First-principles data

DFT (r2SCAN) run on hexagonal InScK2O4 (P-6m2, no. 187), +2% biaxial strain in the (0001) plane finished: volume = 14.6 Å^3/atom
SevenNet-l3i5 (machine-learned potential) run on Sr3Ni2O5 (Cmmm) (remark: doubtful: it relaxed to a cell whose proportions differ from the given one's by over 8%) finished: volume = 14.5 Å^3/atom
DFT (LDA) run on tetragonal CoTi2Si2 (P4/mbm, no. 127) finished: volume = 13.1 Å^3/atom
DFT-PBEsol run on tetragonal Pd2USi2 (I4/mmm, no. 139), +2.4% biaxial strain in the (001) plane finished: volume = 16.8 Å^3/atom [expt.: unstrained Pd2USi2 (I4/mmm): volume = 17.67 Å³/atom (diffraction)]